Computed values

1. WMoSe4 in P-6m2, no. 187: HSEsol theoretical widest DOS gap near the Fermi level EF 1.367 eV, theoretical energy gap between occupied and unoccupied states 1.367 eV [observed: Mo0.5W0.5Se2 (monolayer, P63/mmc): optical gap = 1.63 eV (monolayer, 12 K, photoluminescence)]
2. AgCdAsS3 in Cc, no. 9: DFT-HSE06 theoretical band-gap energy 2.54 eV [observed: AgCdAsS3 (C2/c): band gap = 2.2 eV (powder)]
3. rhombohedral Bi in R-3m, (10-11) surface, 11.3 Å film: DFT (LDA) (remark: doubtful) DOS near EF (about ±0.2 eV) 0.190 states/eV per atom
4. HfVO4 in P21, (001) surface, 9.9 Å film: vdW-DF-cx highest spin moment of any atom 1.075 Bohr magnetons
5. Fe4Co(100) surface in C2/m, no. 12, thickness t = 10.4 Å: DFT-PBEsol (remark: doubtful) E_surf 3.59 J m-2
6. wurtzite AlN(11-20) surface, thickness t = 9.4 Å: DFT-PBE EA 2.87 eV [observed: AlN (wurtzite, P63mc): electron affinity = 1.9 eV (298 K)]
7. AlGa3Sb4 in P-43m, Ge substituting for Sb, 25% Ge: DFT-PBE theoretical widest DOS gap near the Fermi level EF 0.257 eV, theoretical energy gap between occupied and unoccupied states 0.000 eV
8. GaAl2As3 in I-4m2, (100) surface, 8.0 Å film: DFT-PBEsol E_surf 0.76 J m-2